| Crystal | Symmetry | Case | Method | Remark | Result | lab value |
|---|---|---|---|---|---|---|
| BiHgO3 | R-3c | - | r2SCAN | - | density 10.25 g/cm³; cohesive energy 3.00 eV/atom; states at Fermi level 0.29 per eV per atom | - |
| Ca5P8 | C2/m | - | derived from HSE06, and from the study of doping limits (r²SCAN, against HSE06's band edges) | - | span between the two doping limits 2.19 eV | - |
| ZnMnO3(01-15) surface | R3c | - | r2SCAN | - | surface energy 1.41 J/m2 | - |
| ilmenite CoTiO3 | - | - | r2SCAN | - | density 5.04 g/cm³; energy above competing phases 6 meV/atom; cohesive energy 6.04 eV/atom | density 5 g/cm³ |
| La2MoO6 | I41/acd | treated as non-magnetic | r²SCAN+U | - | energy of formation -3.15 eV/atom | - |
| LaScAu(113) surface | P4/nmm | - | r²SCAN+rVV10 | - | surface energy 1.34 J/m2 | - |
| BaSn2P2 | P42mc | - | r²SCAN+rVV10 | - | volume 29.7 Å³/atom | - |
| Sr3Sc4O9 | R3 | - | r2SCAN | - | depth of the self-trapped hole's level 2.29 eV; hole self-trapping energy 0.85 eV; depth of the level of a hole self-trapped on O 2.29 eV | - |
| eitelite Na2Mg(CO3)2 | - | - | r2SCAN | - | bulk modulus 76 GPa | bulk modulus 68.6 GPa (single crystal, synchrotron single-crystal XRD in a diamond-anvil cell) |
| Ba3SiO | Pnma | start: r²SCAN | GW (G0W0 from r²SCAN) | - | calculated band gap 0.79 eV | band gap 0.62 eV (orthorhombic inverse perovskite, ceramic, 300 K, diffuse reflectance) |
| beta-ZrSi | Cmcm | no spin | r2SCAN | - | density 5.62 g/cm³; cohesive energy 6.16 eV/atom; states at Fermi level 0.244 per eV per atom | ZrSi (phase not stated): density 5.5 g/cm³ |
| Ti2ON2 | Cmc21 | - | r²SCAN+rVV10 | - | shear modulus 30 GPa; Young's modulus 80 GPa | - |
| AgZnInTe3 | Cm | - | HSE06+D3 | - | net moment 0.00 μB/atom | - |
| La5Ge3(0001) surface | P63/mcm | - | r2SCAN | - | surface energy 0.78 J/m2 | - |
| Ba2NiUO6 | Fm-3m | - | r2SCAN | - | shear modulus 59 GPa; Young's modulus 152 GPa | - |
| Dy2InSe | Cmcm | neutral V(In) center, In-rich chemical potentials | r2SCAN | - | defect formation energy 2.12 eV | - |
| HfTiAl(10-11) surface | P-3m1 | - | r2SCAN | - | surface energy 2.04 J/m2 | - |
| pyrochlore Lu2V2O7 | Fd-3m | (331) surface | r²SCAN+U | may be polar | surface energy 1.16 J/m2 | - |
| kusachiite (Bi2CuO4) | - | - | r²SCAN+rVV10 | - | density 8.78 g/cm³; energy above competing phases -25 meV/atom; cohesive energy 4.16 eV/atom | density 8.5 g/cm³ (kusachiite) |
| HfVO4 | P2/c | - | HSEsol | - | energy of formation -3.19 eV/atom | - |
| Ag3BiSe4 | C2/m | - | HSE06 with spin-orbit coupling | - | narrowing of HSE06's band gap by spin-orbit coupling 0.00 eV | - |
| ZnCo16Ge7O32 | Cm | - | HSE06 | - | volume 10.3 Å³/atom | - |
| Zn2Ge2SbAs3 | C2 | - | r²SCAN+rVV10 | - | energy of formation -0.15 eV/atom | - |
| BaPd2Sb | Pnma | - | r2SCAN | - | energy of formation -0.83 eV/atom | - |
| olivine-type Ca2SiSe4 | - | - | r²SCAN+rVV10 | - | density 3.61 g/cm³; energy above competing phases 8 meV/atom; cohesive energy 4.41 eV/atom | - |
| Ba4In6O13 | Iba2 | - | HSE06 | - | calculated least direct gap 1.65 eV; calculated band gap with spin-orbit coupling 1.65 eV | - |
| Sr3Ru2O7 | I4/mmm | - | r2SCAN | - | elongation of the equilibrium shape 1; flatness of the equilibrium shape 1.36; share of the equilibrium shape on its main form of face 40 %; mean surface energy of the equilibrium shape 0.98 J/m²; formation energy of a 5 nm particle -2.117 eV per atom; sphericity of the equilibrium shape 0.88 | - |
| In3GaP4 | P-43m | - | the study of doping limits (r²SCAN+rVV10, against HSE06's band edges) | - | n-type doping limit below the conduction-band bottom -0.525 eV; p-type doping limit above the valence-band top -0.41 eV | - |
| beta-K2SO4-type Ba2SiO4 | - | - | an estimate of Ce³⁺'s light (PBEsol ΔSCF and a learned potential's force constants, scaled to measurement) | - | estimated energy of Ce³⁺'s 5d-4f emission 3.42 eV | - |
| Ni5GaAl2 | Cmmm | - | r2SCAN | - | energy of formation -0.50 eV/atom | - |
| CaAl2Si2(116) surface | I4/mmm | - | r2SCAN | - | work function 3.66 eV | - |
| Hf2TiSi2 | P4/mbm | - | r2SCAN | - | energy of formation -0.85 eV/atom | - |